tetragonal ordered SrPd2AsSb0.5P0.5 (P4mm, No. 99) / PET-MAD-S 1.6 (machine-learned potential) / cell volume per atom 20 Å3/atom
orthorhombic ordered Hf0.25Zr0.25Ti0.5O2 (Imm2, No. 44), (001) biaxial strain, ε = +1.6% / r2SCANh / calculated minimum direct energy gap 3.855 eV
B1 CaTe / GW (G0W0 from PBE) / calculated VBM–CBM gap 3.0 eV; vs experiment: optical gap = 4.1 eV
monoclinic CrSi3P3 (P2_1, No. 4) / DFT (PBE) / magnetization M 0.0 μ_B/atom
HfCoNiSi2 (I-4m2), +3% uniaxial strain along [001] / DFT (PBEsol) / magnetization M 0.0 μ_B/atom
MoSTe (P3m1), -1% biaxial strain in the (0001) plane / rVV10 / unit cell dimension a 3.367 Å / cell parameter along the c axis 26.79 Å / mass density 6.454 g/cm3 / mean NN distance 2.576 Å / minimum first-shell distance around Mo 2.451 Å / longest Mo–X distance (X = first-shell neighbor) 2.748 Å
hexagonal WSTe (P-6m2, No. 187) / rVV10 / mass density 8.547 g/cm3 / mean NN distance 2.611 Å / unit cell dimension a 3.389 Å / cell parameter along the c axis 13.42 Å / ⟨d⟩ from the W site to its 6 NNs 2.611 Å
cubic CdS (F-43m, No. 216), using the CdSe cell parameters / PBE+D3(BJ) / bulk modulus B_0 31 GPa; vs experiment: unstrained CdS (P63mc): bulk modulus = 61.5 GPa
PbTiCSn (Pmm2), at 3 GPa / r2SCAN meta-GGA (remark: doubtful) / mean Fermi velocity ⟨v_F⟩ 4.492 10⁵ m/s
ferroelectric NbLiO3, starting from the monoclinic Cc structure / DFT (PBE) (remark: doubtful: it includes the strain energy of another functional's geometry) / E − E(C2/m) -46.12 meV per atom
monoclinic AlGa3In2As6 (Cm, No. 8) / HSE06 hybrid DFT / calculated minimum direct energy gap 1.026 eV
trigonal ordered W0.75Mo0.25S1.5Se0.5 (P3m1, No. 156), uniaxially strained by -1.5% along [11-20] / MACE-MPA-0+D3(BJ) (machine-learned potential) / strain-induced change in total energy 3.149 meV per atom / uniaxial stress (+ tensile, − compressive) -3.676 GPa
Au (Im-3m) / revPBE / electronic DOS in a window of about ±0.2 eV centered on the Fermi energy 0.279 states/eV per atom / mean Fermi velocity ⟨v_F⟩ 14.18 10⁵ m/s
trigonal Hg3STe2 (P-3m1, No. 164) / MACE-MPA-0 (machine-learned potential) / lowest zone-centre optic mode frequency (negative when imaginary) -86.79 cm-1
VHf2NbO8 (I-4) / TPSS / magnetization M 0.2 μ_B/atom
CuAu-ordered GaAs0.5P0.5, +3% equibiaxial strain in (001), other strain components zero / rSCAN / strain-induced change in total energy 21.23 meV per atom / average in-plane stress (tensile positive) 4.956 GPa